Calculated properties

According to PBEsol, ScPt2Ga (I4/mmm, No. 139) has an electrical resistivity at 300 K of 35.5 μΩ-cm. At the r2SCAN level, SrAlZn2Ga (Imm2) shows an electrical resistivity at 300 K of 13.7 μΩ-cm. At the r2SCAN level, Sc6Al2CN (Fm-3m) (+1.2% uniaxial strain along [111]) shows an electrical resistivity at 300 K of 22.3 μΩ-cm. According to r2SCAN, MoNiAs (P-62m, No. 189) has an electrical resistivity at 300 K of 107.8 μΩ-cm. According to r2SCAN, MgHfIrZn (F-43m, No. 216) (using the MgTiIrZn cell parameters) has an electrical resistivity at 300 K of 24.5 μΩ-cm. At the PBEsol level, Ti2TaZrN4 (I4/mmm, No. 139) (using the Ti2TaNbN4 cell parameters) shows an electrical resistivity at 300 K of 18.3 μΩ-cm. According to r2SCAN, AgTaWMo (Cmm2, No. 35) has an electrical resistivity at 300 K of 21.8 μΩ-cm. At the PBEsol level, CaAu2Si2 (I4/mmm) shows an electrical resistivity at 300 K of 12.7 μΩ-cm. According to r2SCAN, TiCuAl2 (P4/mmm, No. 123) has an electrical resistivity at 300 K of 10.9 μΩ-cm. According to r2SCAN, Ba2Sr2Pd (P4/mmm, No. 123) has an electrical resistivity at 300 K of 35.4 μΩ-cm. According to r2SCAN, YScCTe (P-3m1, No. 164) (remark: doubtful) has an electrical resistivity at 300 K of 71.6 μΩ-cm. At the r2SCAN level, Ti5WIn2 (I4/mmm) shows an electrical resistivity at 300 K of 91.2 μΩ-cm. According to r2SCAN, SrZn2PtGe (I4mm, No. 107) (using the SrMg2PtGe cell parameters) has an electrical resistivity at 300 K of 30.5 μΩ-cm. At the r2SCAN level, B2 RuAl shows an electrical resistivity at 300 K of 6.8 μΩ-cm. In experiments on RuAl (Pm-3m), the resistivity is 14.3 μΩ cm (polycrystal, 300 K, van der Pauw). According to PBEsol, NiAu2Zn (I-4m2, No. 119) has an electrical resistivity at 300 K of 5.6 μΩ-cm. According to PBEsol, Ru5Cu (P-6m2, No. 187) has an electrical resistivity at 300 K of 11.4 μΩ-cm. At the r2SCAN level, TiNbMoSi6 (P2) shows an electrical resistivity at 300 K of 32.5 μΩ-cm. At the PBEsol level, HfTiCu (P4/mmm, No. 123) shows an electrical resistivity at 300 K of 41.2 μΩ-cm. According to PBEsol, Ti3Ir (Cmcm, No. 63) has an electrical resistivity at 300 K of 32.2 μΩ-cm. At the PBEsol level, B3N2As (P3m1) (at 2 GPa) shows an electrical resistivity at 300 K of 16.3 μΩ-cm. At the PBEsol level, Ti3VC2Si2 (Pm, No. 6) shows an electrical resistivity at 300 K of 29.3 μΩ-cm. According to r2SCAN, Hf4PtCu (P4/mmm, No. 123) has an electrical resistivity at 300 K of 38.8 μΩ-cm. At the PBEsol level, SrIn2Ag3 (P6/mmm) shows an electrical resistivity at 300 K of 24.9 μΩ-cm. At the PBEsol level, TiMoN2 (Amm2, No. 38) (using the WMoN2 cell parameters) (remark: doubtful) shows an electrical resistivity at 300 K of 36.7 μΩ-cm. According to PBEsol, Y3Ir2Zn (P4/mmm, No. 123) (remark: doubtful: the k-mesh, or the interpolation on it, may be too coarse) has an electrical resistivity at 300 K of 16.9 μΩ-cm. At the PBEsol level, Pd6Ge2S (P-62m, No. 189) shows an electrical resistivity at 300 K of 29.4 μΩ-cm. According to PBEsol, BaCu2P4 (I4/mmm, No. 139) has an electrical resistivity at 300 K of 68.6 μΩ-cm. According to PBEsol, Ti4PtZn (P4/mmm, No. 123) has an electrical resistivity at 300 K of 38.3 μΩ-cm. At the r2SCAN level, TaWC (Cm, No. 8) shows an electrical resistivity at 300 K of 37.4 μΩ-cm. According to r2SCAN, ScAuZnAl (F-43m, No. 216) (remark: doubtful: two programs disagree under PBEsol) has an electrical resistivity at 300 K of 25.2 μΩ-cm. At the r2SCAN level, CaCu2Si (P63/mmc, No. 194) shows an electrical resistivity at 300 K of 12.3 μΩ-cm. According to PBEsol, Au5Al (P4/mmm, No. 123) (using the Pt5Al cell parameters) has an electrical resistivity at 300 K of 4.4 μΩ-cm.